* LaO2 [Fm-3m]: hybrid DFT (HSE06) cell volume per atom 15.6 Å³ per atom
* Cu$_{2}$InGaS$_{4}$ [I$\bar{4}$2m, tetragonal], at 1.5 GPa: hybrid DFT (HSE06) cell volume per atom 19.8 Å³ per atom
* Ti2Mo2N3 [I4/mmm]: PET-OMat-S (machine-learned potential) cell volume per atom 10.7 Å³ per atom
* InSe [I4/mmm, tetragonal]: DFT (r2SCAN) cell volume per atom 25.1 Å³ per atom
* Hf$_{4}$MnRh$_{3}$ [P4/mmm, tetragonal], +1.6% uniaxial strain along [110]: DFT (r2SCAN) cell volume per atom 16.9 Å³ per atom
* MnFeCoNi [Pmmm, orthorhombic]: DFT (PBEsol) cell volume per atom 10.6 Å³ per atom
* Ag$_{3}$PO$_{4}$ [P$\bar{4}$3m, cubic]: DFT (PBEsol) cell volume per atom 14.0 Å³ per atom; vs experiment: Ag3PO4 (P-43n): volume 13.68 Å³/atom (diffraction)
* In5C3N [P63mc], +0.75% biaxial strain in the (10-10) plane: PET-OMAD-S (machine-learned potential) cell volume per atom 16.8 Å³ per atom
* MgV$_{2}$O$_{2}$F$_{8}$ [C2/m, monoclinic], +1% biaxial strain in the (001) plane: PET-OMAD-S+D3(BJ) (machine-learned potential) cell volume per atom 14.1 Å³ per atom
* TaRh [Pm$\bar{3}$m, cubic]: DFT (r2SCAN) cell volume per atom 16.0 Å³ per atom
* Ni$_{4}$In [Imma, orthorhombic]: PET-OMat-S (machine-learned potential) cell volume per atom 12.7 Å³ per atom
* wurtzite-stannite Cu$_{2}$ZnSnS$_{4}$: DFT (r2SCAN) cell volume per atom 19.8 Å³ per atom; vs experiment: Cu2ZnSnS4 (I-4): volume 20.02 Å³/atom (293 K, diffraction)
* TiNb$_{2}$Mn$_{3}$ [P4/mmm, tetragonal], +1.2% uniaxial strain along [001]: DFT (r2SCAN) cell volume per atom 14.0 Å³ per atom
* Y$_{4}$AsC$_{2}$Se [P2/m, monoclinic]: DFT (r2SCAN) cell volume per atom 20.2 Å³ per atom
* MgCu$_{2}$ZnO$_{4}$ [Pmm2, orthorhombic], Pmm2 order with 100% unlike pairs: SevenNet-l3i5 (machine-learned potential) cell volume per atom 11.2 Å³ per atom
* Re2SSeTe2 [R3m]: r2SCAN+D3(BJ) cell volume per atom 21.4 Å³ per atom
* Mg$_{5}$RhAg [P4/mmm, tetragonal]: DFT (PBEsol) cell volume per atom 19.4 Å³ per atom
* TiGe$_{2}$SiO$_{8}$ [Cmmm, orthorhombic]: MACE-MPA-0 (machine-learned potential) cell volume per atom 9.5 Å³ per atom
* CsBe$_{4}$As$_{3}$ [P4/mmm, tetragonal]: DFT (LDA) cell volume per atom 17.7 Å³ per atom
* beta-CsPbBr$_{3}$, -3% uniaxial strain along [001]: DFT (PBEsol) cell volume per atom 38.8 Å³ per atom; vs experiment: unstrained CsPbBr3 (Pnma): volume 39.83 Å³/atom (diffraction)
* Nb$_{2}$Co$_{7}$ [C2/m, monoclinic]: DFT (r2SCAN) (remark: doubtful) cell volume per atom 12.3 Å³ per atom
* fcc Ir [Fm-3m], +3% biaxial strain in the (110) plane: MS2 cell volume per atom 14.6 Å³ per atom; vs experiment: unstrained Ir (Fm-3m): volume 14.15 Å³/atom (diffraction)
* SiO$_{2}$ [P6$_{3}$22, hexagonal], -0.8% uniaxial strain along [0001]: DFT (PBEsol) cell volume per atom 16.0 Å³ per atom; vs experiment: unstrained SiO2 (P3221): volume 12.55 Å³/atom (diffraction)
* CrFeIr$_{2}$ [Pmmm, orthorhombic], +1% biaxial strain in the (001) plane: DFT (PBEsol) (remark: doubtful) cell volume per atom 12.9 Å³ per atom
* La$_{4}$CuAg$_{5}$ [Amm2, orthorhombic]: PET-MAD-S 1.6 (machine-learned potential) cell volume per atom 25.6 Å³ per atom
* Sn$_{9}$Si$_{7}$ [P3m1, trigonal]: DFT (PBEsol) cell volume per atom 27.6 Å³ per atom
* C$_{2}$H$_{6}$N$_{10}$O$_{2}$ [P$\bar{1}$, triclinic], -2% biaxial strain in the (001) plane: r2SCAN+D4 cell volume per atom 8.4 Å³ per atom; vs experiment: unstrained C2H6N10O2 (P-1): volume 8.77 Å³/atom (298 K, diffraction)
* HfTi2Pt4Sb4 [C2]: PET-OMat-S (machine-learned potential) cell volume per atom 22.3 Å³ per atom
* Ag$_{6}$AsPO$_{8}$ [R3, rhombohedral], -3% biaxial strain in the (10-10) plane: CHGNet 0.3.0 (machine-learned potential) cell volume per atom 14.5 Å³ per atom
* GdScP$_{2}$ [R$\bar{3}$m, rhombohedral]: MACE-MPA-0 (machine-learned potential) cell volume per atom 21.0 Å³ per atom
* ilmenite CdSnO$_{3}$, at 6 GPa: DFT (LDA) cell volume per atom 12.0 Å³ per atom
* PdAuAgSn$_{2}$ [P3m1, trigonal]: optB88-vdW cell volume per atom 21.2 Å³ per atom